We ran mBEEF on GaAl<sub>2</sub>As<sub>3</sub> (I-4m2) and found that its volume is 22.9 Å³/atom.
When FeOsRhGe (F-43m) is calculated with r2SCAN, the volume is 13.5 Å³/atom.
When ordered AlAs<sub>0.2</sub>Sb<sub>0.8</sub> (R3m) is calculated with r2SCAN, the volume is 28.2 Å³/atom.
When AlGaSe3 (Cc) is calculated with PBEsol, the volume is 27.4 Å³/atom.
We ran PBEsol+D3(BJ) on SrO<sub>4</sub>Br<sub>2</sub> (Ccce) (remark: doubtful: it relaxed to a cell whose proportions differ from the given one's by over 8%) and found that its volume is 15.6 Å³/atom.
When BN (F-43m) is measured, the volume is 5.91 Å³/atom (diffraction). We ran r2SCAN50 on c-BN and found that its volume is 5.7 Å³/atom.
We ran HSE06 on ordered Mo<sub>0.25</sub>W<sub>0.75</sub>O<sub>3</sub> (Pm) and found that its volume is 13.9 Å³/atom.
We ran PET-OMat-S (machine-learned potential) on RbScTe<sub>2</sub> (R-3m) (+1% strain applied along the [1-100] axis) and found that its volume is 34.9 Å³/atom.
When In6NP2As3 (P3m1) is calculated with GFN1-xTB (tight binding), the volume is 25.4 Å³/atom.
We ran PBEsol on Y<sub>2</sub>ZnGeO<sub>6</sub> (R3) and found that its volume is 11.4 Å³/atom.
When Ta2Sn2S7Se (P3m1) is calculated with rVV10, the volume is 22.1 Å³/atom.
We ran HISS+SOC on LaNiAl4Ge2 (R-3m) (+2% biaxial strain in the (0001) plane) and found that its volume is 19.9 Å³/atom.
When B4AsSb3 (I-42m) is calculated with PBEsol, the volume is 16.8 Å³/atom.
When Sc<sub>2</sub>GaAlN<sub>4</sub> (P4mm) is calculated with PBEsol, the volume is 10.1 Å³/atom.
When TlVTe<sub>3</sub> (C222<sub>1</sub>) is calculated with r2SCAN, the volume is 30.4 Å³/atom.
When PdO<sub>2</sub> (R-3m) is calculated with MACE-MPA-0+D3(BJ) (machine-learned potential), the volume is 11.7 Å³/atom.
In experiments on PbHfO3 (Pbam) at ambient pressure, the volume is 14.10 Å³/atom (100 K, diffraction). When PbHfO<sub>3</sub> (R3m) (under an applied pressure of 10 GPa) is calculated with MS-B86bl, the volume is 13.6 Å³/atom.
When Na<sub>3</sub>AgBr<sub>3</sub>I (Pm-3m) is calculated with SG4, the volume is 26.7 Å³/atom.
We ran MACE-MPA-0 (machine-learned potential) on YScSb2O8 (I-4m2) and found that its volume is 14.3 Å³/atom.
We ran r2SCAN+rVV10 on Ga<sub>4</sub>PAsSb<sub>2</sub> (R3m) (under an applied pressure of 1.5 GPa) and found that its volume is 24.3 Å³/atom.
We ran MEAM (force field) on MnFe<sub>2</sub>Co<sub>3</sub> (P2/m) and found that its volume is 11.5 Å³/atom.
We ran PBEsol on VPd (Pmma) and found that its volume is 13.6 Å³/atom.
When PbGe<sub>3</sub>Se<sub>2</sub>Te<sub>2</sub> (Cm) is calculated with PBEsol, the volume is 25.8 Å³/atom.
When CsNa<sub>2</sub>TaS<sub>4</sub> (I-42m) is calculated with PET-MAD-S 1.6 (machine-learned potential), the volume is 29.6 Å³/atom.